First-principles data

Compound & Space group & Case & Method & Remark & Result & expt. \\
\hline
sillimanite (Al2SiO5) & - & point defect Te_Al (4-fold site), 1 of 16 replaced & r²SCAN+D3(BJ)-ATM & doubtful: the cell isn't fully relaxed & net magnetic moment of the simulation cell (spin only) 1 μB; largest atomic spin magnetic moment 0.170 μB & - \\
MoIr3 & P63/mmc & (10-10) surface, 14.2 Å film & DFT-HSE06 & - & calculated VBM–CBM gap 0.00 eV & - \\
GaS & R-3m & Na substituting for Ga, 1 in 14 & B3LYP & - & calculated max. energy gap near E_F 1.966 eV; calculated HOMO-LUMO energy gap ΔE_HL 1.966 eV & GaS (3-layer polytype, R-3m): band gap = 2.55 eV (film, room-temperature photoluminescence) \\
2H-NbTe2 & No. 194 & atomically thin sheet, number of layers: 2 & DFT (LDA) & - & cleavage energy E_cl 0.43 J/m^2 & - \\
rhombohedral MgSnSi2O6 & No. 146 & - & HSE06+D3 & - & calculated smallest valence-to-conduction band gap at the same k-point 4.266 eV; hole conductivity effective mass (directional harmonic mean) 1.341 m_e & - \\
triclinic lanthanum gold arsenide LaAu3As2 (010) & No. 2 & 14.1 Å thin film & DFT-PBEsol & - & calculated VBM–CBM gap 0.00 eV & - \\
tetragonal Pd-Cu-Zn-Al compound PdCuZnAl & No. 99 & - & MACE-MPA-0 (machine-learned potential) & - & G_Hill 38.62 GPa; polycrystalline Young's modulus (Hill) 104.8 GPa; elastic constant C11 137.6 GPa; elastic constant C12 115.4 GPa; elastic constant C13 111.5 GPa; elastic constant C33 150.1 GPa & - \\
Ta2V & P4/mmm & - & DFT-r2SCAN & - & density of states within about 0.4 eV of the Fermi energy 1.421 states/eV per atom & - \\
orthorhombic In4N2AsSb & No. 25 & point defect V_As⁰, simulation box of 32 atoms & OFR2 & - & density of states within about 0.4 eV of the Fermi energy 0.183 states/eV per atom & - \\
trigonal strontium zinc phosphide SrZn2P2 (11-20) & No. 164 & 4.0 Å thin film & HLE16 & - & calculated smallest valence-to-conduction band gap at the same k-point 2.538 eV & bulk SrZn2P2 (P-3m1): smallest direct gap = 1.89 eV (powder, diffuse reflectance) \\
trigonal In6Ga2Se7S & No. 156 & point defect In_i⁰, simulation box of 48 atoms & r²SCAN+D3(BJ) & - & calculated max. energy gap near E_F 0.696 eV; calculated HOMO-LUMO energy gap ΔE_HL 0.000 eV & - \\
tetragonal niobium aluminum carbide NbAlC (110) & No. 129 & 11.1 Å thin film & DFT-HSE06 & - & work function Φ 3.72 eV & - \\
Rb3IrO4 & I4/mmm & - & DFT-HSE06 & - & calculated max. energy gap near E_F 1.898 eV; calculated HOMO-LUMO energy gap ΔE_HL 1.573 eV; largest atomic spin magnetic moment 0.806 μB & - \\
trigonal magnesium zinc phosphide MgZn2P2 (11-20) & No. 164 & 9.8 Å thin film & LAK & - & IP 4.89 eV & - \\
Hg2InAlCl4 & Cm & Tl substituting for In, 1 in 4 & DFT-HSE06 & - & calculated max. energy gap near E_F 1.642 eV; calculated HOMO-LUMO energy gap ΔE_HL 1.642 eV & - \\
orthorhombic zinc oxide ZnO (100) & No. 61 & 8.2 Å thin film & optB86b-vdW & - & CBM depth below vacuum 4.43 eV & ZnO (wurtzite, P63mc): electron affinity = 4.35 eV \\
trigonal Sc-Pd-Al compound Sc2Pd3Al (10-10) & No. 164 & 7.8 Å thin film & DFT-HSE06 & - & density of states within about 0.2 eV of the Fermi energy 0.486 states/eV per atom & - \\
tetragonal Li2La4AgAuO4Se4 & No. 121 & - & MACE-MPA-0 (machine-learned potential) & - & K_0 69 GPa & - \\
trigonal bismuth cobalt fluoride BiCo2F9 & No. 150 & point defect Cl_F (next to 1 Co), 1 of 27 replaced & optPBE-vdW & not the ground state; doubtful: it includes the strain energy of another functional's geometry & ΔE_sub 2.06 eV & - \\
monoclinic scandium hafnium titanium oxide Sc4HfTiO10 & No. 8 & point defect Ti_Sc⁰ (site 2 of 4), relative to the pure elements, supercell of 48 atoms & DFT-HSE06 & doubtful: it includes the strain energy of another functional's geometry & ΔE_f 1.92 eV & - \\
tetragonal Ti-Rh-Cu-Al compound Ti2RhCuAl8 & No. 123 & point defect Hg_Al (next to 5 Al, 2 Rh and 2 Ti), 1 of 16 replaced & DFT-r2SCAN & - & unit-cell edge length a 4.169 Å; lattice constant c 12.42 Å; average distance from the dopant site to its 9 nearest neighbors 2.872 Å; relative variation of the volume per atom 1.033 % & - \\
cubic cesium rubidium niobium iodide CsRbNbI6 & No. 216 & - & DFT (LDA) & - & atomic volume 37.4 Å³ per atom & - \\
SrAuZn2Sn & I4mm & (100) surface, 6.7 Å film & DFT-HSE06 & - & calculated VBM–CBM gap 0.00 eV & - \\
orthorhombic Hf-Mo-Zn compound Hf2MoZn2 (100) & No. 65 & 7.3 Å thin film & BEEF-vdW & doubtful: it includes the strain energy of another functional's geometry & surface energy per unit area 1.84 J/m^2 & - \\